Computed values

HSEsol gives 2H-CuGaO2 (space group P63/mmc) (+3% biaxial strain in the (0001) plane) a calculated VBM–CBM gap of 2.20 eV. In the lab, unstrained CuGaO2 (delafossite) shows an optical gap of 3.6 eV (direct absorption edge). r2SCAN+rVV10 gives Be3CdO4 (space group No. 38) a calculated VBM–CBM gap of 2.67 eV. vdW-DF predicts that ordered Sn0.5Ge0.5Se (space group No. 31) has a calculated VBM–CBM gap of 0.93 eV. PBEsol predicts that MnFePdNi5 (space group Immm) (+1.2% biaxial strain in the (010) plane) has a calculated VBM–CBM gap of 0.00 eV. PBE0@PBE predicts that ordered In0.5Ga0.5P (space group No. 156) (sheared by +5.4% between the [1-100] and [11-20] axes) has a calculated VBM–CBM gap of 1.93 eV. When unstrained In0.5Ga0.5P (alloy, F-43m) is measured, the band gap is 1.9 eV (295 K). PW91 gives InCrO3 (space group No. 33) (+1.6% equibiaxial strain in (100)) a calculated VBM–CBM gap of 0.62 eV. r2SCAN+D3(BJ) gives In4SeS3 (space group P1) a calculated VBM–CBM gap of 1.53 eV. LAK predicts that ordered Hf0.25Ti0.75O2 (space group No. 21) (+3% equibiaxial strain in (100), other strain components zero) has a calculated VBM–CBM gap of 2.79 eV.